DFT results

Compound; Symmetry; Case; Functional; Remark; Result; observed
BiGaSO6; No. 149; -; r²SCAN; doubtful: two programs disagree under PBEsol; calculated minimum direct energy gap 2.850 eV; -
C6H14N4O4Te2; No. 2; under 0.5 GPa; DD-RSH-CAM; -; calculated minimum direct energy gap 4.167 eV; -
LiTaO3; Pm-3m; -; r²SCAN; -; calculated minimum direct energy gap 3.654 eV; LiTaO3 (R3c): smallest direct gap 4.9 eV (298 K)
Ag2Zn2AlGaSe6; P1; -1.5% uniaxial strain along [010]; HISS; -; "calculated minimum direct energy gap 1.782 eV; direction-averaged hole mass m_h (harmonic mean) 0.797 m₀"; -
Sb4Se3; No. 166; biaxially strained by +1.5% in the (0001) plane; HSE06+D3(BJ); doubtful: the gap is so narrow that the bands may be crossed or inverted; calculated minimum direct energy gap 0.098 eV; -
orthorhombic-I ZrO2; -; biaxially strained by -0.8% in the (001) plane; vdW-DF2; -; calculated minimum direct energy gap 3.838 eV; unstrained ZrO2 (monoclinic, P21/c): smallest direct gap 5.3 eV (electron energy loss spectroscopy)
Mg2PbZnTe4; No. 6; -; MN12-SX; -; calculated minimum direct energy gap 2.137 eV; -
La2AgAuO4; P-1; +1% uniaxial strain along [010]; DD-r²SCANH; -; calculated minimum direct energy gap 3.400 eV; -
InAl3P2SbAs; No. 8; -; GGA-PBEsol; -; calculated minimum direct energy gap 0.842 eV; -
CdZrO3; No. 62; under 20 GPa; LDA; -; calculated minimum direct energy gap 3.016 eV; -
PbClI; No. 62; -; GLLB-SC; -; calculated minimum direct energy gap 4.688 eV; -
Ge2Sb2Se5; Cm; +1% uniaxial strain along [100]; evGW0@r²SCAN; -; calculated minimum direct energy gap 0.182 eV; -
SrCdO2; No. 123; -; rSCAN; -; calculated minimum direct energy gap 0.828 eV; -
Th4N2Bi2SO; No. 21; -; HSE; -; "calculated minimum direct energy gap 0.668 eV; median optical transition energy 3.437 eV"; -
NaLiWO4; No. 82; -; GW (G₀W₀@HSE06); -; calculated minimum direct energy gap 8.057 eV; -
In7P4As3; No. 160; R3m ordering, 29% unlike pairs; GW (G₀W₀@r²SCAN); -; calculated minimum direct energy gap 0.758 eV; -